{"compound": "Rb2BaO2", "space_group": "P-3m1", "method": "r2SCAN+rVV10", "bulk modulus [GPa]": 23}
{"compound": "La2LuSe3", "space_group": "P-3m1", "method": "DFT-r2SCAN", "density [g/cm³]": 7.28, "energy above competing phases [meV/atom]": 10, "cohesive energy [eV/atom]": 5.39, "states at Fermi level [per eV per atom]": 0.53}
{"compound": "forsterite (Mg2O4Si)", "system": "(010) surface", "method": "DFT-r2SCAN", "ionization potential [eV]": 5.8}
{"compound": "Ca5Bi3O", "space_group": "I4/mcm", "method": "DFT-HSE06", "density [g/cm³]": 5.43, "energy above competing phases [meV/atom]": 15}
{"compound": "LaSe2Tl", "space_group": "R-3m", "method": "r2SCAN+rVV10", "density [g/cm³]": 6.57, "energy above competing phases [meV/atom]": -4, "cohesive energy [eV/atom]": 4.64}
{"compound": "SbSiTe3", "space_group": "R-3", "method": "QSGW", "least direct gap by QSGW [eV]": 0.84, "experimental value": "band gap = 0.6 eV (powder, optical absorption edge)"}
{"compound": "(021) Cu5Ga2Pd surface", "space_group": "Pbam", "method": "DFT-r2SCAN", "surface energy [J/m²]": 1.4}
{"compound": "CdMgP4Sn2", "space_group": "I-4", "method": "HSEsol", "remark": "without LO-TO splitting", "highest zone-center phonon frequency [cm⁻¹]": 373}
{"compound": "Fe2O9Sc4", "space_group": "P-3c1", "method": "r2SCAN+U", "shear modulus [GPa]": 86.5, "Young's modulus [GPa]": 226}
{"compound": "N2TiW", "space_group": "P4/mmm", "method": "r2SCAN, for the best-conducting or the mean polarisation", "remark": "above a zero of ε1 at 3.87 eV that is too damped to count", "energy of the lowest plasmon for the best-conducting or the mean polarisation [eV]": 16.81}
{"compound": "Al2B2Mn3", "space_group": "Cmmm", "method": "revTPSS", "net magnetic moment [μB per atom]": 0.1}
{"compound": "CdAu2GeS4", "space_group": "Pna21", "method": "DFT-r2SCAN", "formation energy [eV per atom]": -0.4}
{"compound": "Cd2P3SbSn2", "space_group": "C2", "method": "r2SCAN+rVV10", "density [g/cm³]": 5.16, "energy above competing phases [meV/atom]": 26, "cohesive energy [eV/atom]": 2.98}
{"compound": "Al2Pd", "space_group": "Fm-3m", "method": "DFT-r2SCAN", "bulk modulus [GPa]": 121}
{"compound": "monoclinic MoO4Rb2", "method": "DFT-r2SCAN", "bulk modulus [GPa]": 29}
{"compound": "CuPdS3Sb", "space_group": "P212121", "system": "temperature: 300", "method": "DFT-HSE06", "lattice thermal conductivity in its best direction at 300 K by the Boltzmann equation in HSE06 [W/(m K)]": 4.36, "mean lattice thermal conductivity with one isotope of each element at 300 K by the Boltzmann equation in HSE06 [W/(m K)]": 3.12, "share of the heat-carrying phonons' scattering that is by four-phonon collisions at 300 K by the Boltzmann equation in HSE06 [%]": 7.8, "free path beyond which half of the heat is carried at 300 K by the Boltzmann equation in HSE06 [nm]": 72.1, "lattice thermal conductivity along a at 300 K by the Boltzmann equation in HSE06 [W/(m K)]": 2.41, "lattice thermal conductivity along b at 300 K by the Boltzmann equation in HSE06 [W/(m K)]": 4.36}
{"compound": "LaPt2B2C", "space_group": "I4/mmm", "method": "r2SCAN+rVV10", "volume [Å³ per atom]": 13}
{"compound": "(111) Cd3La2Ni2 surface", "space_group": "Cmmm", "system": "non-spin-polarized", "method": "DFT-r2SCAN", "work function [eV]": 3.2}
{"compound": "Bi2MgO6Ti", "space_group": "R3", "method": "DFT-r2SCAN", "volume [Å³ per atom]": 13}
{"compound": "GaPd2Pr", "space_group": "Pnma", "method": "r2SCAN, with independent particles", "film's extinction coefficient k at 193 nm": 1.72, "film's refractive index n at 193 nm": 1.29, "thickness for an optical density of 3 at 193 nm [nm]": 64}
{"compound": "AlGd3O", "space_group": "Pm-3m", "method": "DFT-r2SCAN", "free path beyond which half of the heat is carried at 300 K by the Boltzmann equation in r2SCAN [nm]": 28.3, "share of the heat-carrying phonons' scattering that is by four-phonon collisions at 300 K by the Boltzmann equation in r2SCAN [%]": 12.0}
{"compound": "pilsenite (Bi4Te3)", "method": "DFT-PBEsol", "formation energy [eV per atom]": -0.2}
{"compound": "As4Te3Se3", "space_group": "R3m", "method": "strained cells' levels (r2SCAN, without spin-orbit coupling)", "holes' deformation potential [eV]": 2.4}
{"compound": "Ca2Cu3Ga6", "space_group": "P-62m", "method": "r2SCAN-L", "formation energy [eV per atom]": -0.3}